At the SevenNet-0+D3(BJ) (machine-learned potential) level, RbH2I (Pmmn) (remark: doubtful: it relaxed to a cell whose proportions differ from the given one's by over 8%; without LO-TO splitting) shows a top optical phonon of 4156 cm⁻¹.
According to GGA-PBEsol, Al4AsS3 (I4/mmm) (+2.4% uniaxial strain along [001]) (remark: without LO-TO splitting) has a top optical phonon of 303 cm⁻¹.
At the GGA-PBEsol level, ordered Cs0.5Rb0.5VN2 (F-43m) (+2% uniaxial strain along [110]) (remark: without LO-TO splitting) shows a top optical phonon of 1044 cm⁻¹.
According to HSE, Y2ZnNi3 (R-3m) (remark: without LO-TO splitting) has a top optical phonon of 254 cm⁻¹.
According to r2SCAN+rVV10, Sn2ReMoS8 (P3m1) (remark: doubtful: differences from other cells or methods may come from unequal k-meshes, smearings or other settings; without LO-TO splitting) has a top optical phonon of 428 cm⁻¹.
At the DFT-LDA level, CrC (Fm-3m) (remark: without LO-TO splitting) shows a top optical phonon of 491 cm⁻¹.
According to PET-OMat-S (machine-learned potential), Hf2V3Ni (R-3m) (remark: without LO-TO splitting) has a top optical phonon of 296 cm⁻¹.
At the HSE12s level, LiMoOsAl (F-43m) (remark: without LO-TO splitting) shows a top optical phonon of 489 cm⁻¹.
At the r²SCAN level, strontium gallate (SrGa2O4) (P21) (remark: without LO-TO splitting) shows a top optical phonon of 791 cm⁻¹.
According to r²SCAN, CaMgAgY (F-43m) (remark: without LO-TO splitting) has a top optical phonon of 226 cm⁻¹.
At the GGA-PBEsol level, Pb2AlTaO6 (Fm-3m) (-1% biaxial strain in the (001) plane) (remark: without LO-TO splitting) shows a top optical phonon of 842 cm⁻¹.
At the r²SCAN level, SrHOBr (P63mc) (remark: without LO-TO splitting) shows a top optical phonon of 3747 cm⁻¹.
At the rigid-ion Morse (force field) level, zinc monoxide (ZnO) (P3m1) (remark: without LO-TO splitting) shows a top optical phonon of 669 cm⁻¹. Experiment gives ZnO (P63mc) a highest zone-centre phonon of 552 cm⁻¹ (the silent B1 mode, at 10 K, by inelastic neutron scattering, on a single crystal).
According to GGA-PBEsol, thortveitite (scandium pyrosilicate) (+1% uniaxial strain along [001]) (remark: without LO-TO splitting) has a top optical phonon of 1126 cm⁻¹.
At the PET-MAD-S 1.6 (machine-learned potential) level, Mg2La2Pd (I4/mmm) (remark: without LO-TO splitting) shows a top optical phonon of 218 cm⁻¹.
According to PET-OMat-S (machine-learned potential), Pt6AuMn (Fm-3m) (remark: not the ground state; without LO-TO splitting) has a top optical phonon of 184 cm⁻¹.